Computed values

BeHg3Te3S (space group R3m) by DFT-HSE06 → V/N 29.2 A^3/atom
tetragonal BaSrCa2As2O (space group I4mm) by MS2 → V/N 25.7 A^3/atom
monoclinic MnPdNi2 (space group C2/m) by DFT-PBEsol → V/N 12.0 A^3/atom
tetragonal Rh2FeAl (space group P4/mmm) by DFT-PBEsol → V/N 13.1 A^3/atom
LaBrClI (space group Pm) by DFT-r2SCAN → V/N 32.4 A^3/atom
trigonal YScZr (space group P3m1) by DFT (LDA) → V/N 24.1 A^3/atom
HfCoGe2Si2 (space group R3m) by DFT-PBEsol → V/N 15.9 A^3/atom
tetragonal LiCa2PSe (space group P4/mmm) by SCAN+rVV10 → V/N 26.0 A^3/atom
trigonal Ag2CuAl9 (space group P-3m1) by DFT-PBEsol → V/N 15.9 A^3/atom
rhombohedral VTiCN (space group R3m) by DFT-r2SCAN → V/N 9.3 A^3/atom
zinc-blende aluminum arsenide by PET-OMAD-S (machine-learned potential) → V/N 22.9 A^3/atom; vs observed: volume = 22.67 Å³/atom (diffraction)
CaRh3SiGe (space group P-6m2) by DFT-PBEsol → V/N 16.3 A^3/atom